First-principles data

orthorhombic GeSe / r²SCAN+rVV10 / lattice constant a 10.957 Å / b-axis lattice constant 3.798 Å / length of lattice vector c 4.547 Å [experiment: a = 10.79, b = 3.82, c = 4.38 Å (diffraction, on the paper's own axes)]
Nd3Ga3Ge2O10S3 [#190] / PBE / lattice constant a 10.174 Å / length of lattice vector c 7.414 Å [experiment: a = 10.016, c = 7.337 Å (hexagonal, single crystal)]
perovskite EuMnO3 / LAK / lattice constant a 5.484 Å / b-axis lattice constant 7.762 Å / length of lattice vector c 5.459 Å [experiment: a = 5.866, b = 7.448, c = 5.34 Å (diffraction, on the paper's own axes)]
HoN [Fm-3m] / HSE06+D3 / lattice constant a 4.800 Å [experiment: a = 4.874 Å (NaCl type)]